Simulation summary

## cubic Laves phase Al$_2$La [#227]
B3LYP results
single-crystal elastic constant C33: 133 GPa
single-crystal elastic constant C44: 33.2 GPa
single-crystal elastic constant C66: 33.2 GPa

## alpha-Fe$_2$O$_3$ [#167]
r2SCANh results
K$_0$: 223 GPa
measured: bulk modulus = 206.6 GPa (corundum)

## zircon-type O$_4$SiZr, geometry optimized with r2SCAN
evGW0 results
calculated E$_{gap}$: 7.65 eV
measured: band gap = 6.5 eV (body-centred tetragonal, approximate)

## FeGe(OH)6 [P1]
revPBE results
magnetic moment per atom: 0.29 μB/atom

## BaCuFSe [#129]
r2SCAN0 results
calculated E$_{gap}$: 3.52 eV
measured: band gap = 3.0 eV (298 K, bulk sample, undoped)

## corundum-type O$_3$V$_2$
vdW-DF3-opt2 results
formation energy from the elements: -2.49 eV atom⁻¹
measured: formation enthalpy = -1219.6 kJ/mol (rhombohedral, 298 K)

## AlC$_3$Ta$_4$ [#194]
rVV10 results
G (polycrystalline average): 146 GPa
polycrystalline Young's modulus E: 362 GPa
isotropic Poisson's ratio: 0.239
single-crystal elastic constant C11: 423 GPa
single-crystal elastic constant C12: 146 GPa
single-crystal elastic constant C13: 145 GPa
measured: shear modulus = 132 GPa (β, 413 MAX phase), Young's modulus = 324 GPa, Poisson's ratio = 0.23 (β)

## pyrochlore Y2Ti2O7 [Fd-3m]
RPBE results
remark: without LO-TO splitting
ω$_{max}$(Γ): 732 cm^-1

## 1T-Se$_2$V [#164]
revPBE+D3 results
remark: without LO-TO splitting
ω$_{max}$(Γ): 359 cm^-1

## CaMgO$_6$Si$_2$ diopside
vdW-DF-cx results
a: 9.783 Å
b lattice parameter: 8.904 Å
cell length c: 5.268 Å
crystallographic angle β: 105.77 deg
measured: a = 9.743, b = 8.923, c = 5.251 Å (on the paper's own axes)

## gamma′-AlNi$_3$
MS2 results
K$_0$: 204 GPa
measured: bulk modulus = 173.9 GPa (L1_2)

## K2NiF4-type O$_4$Sr$_2$Ti, geometry optimized with r2SCAN
GLLB-SC results
calculated lowest direct bandgap: 4.22 eV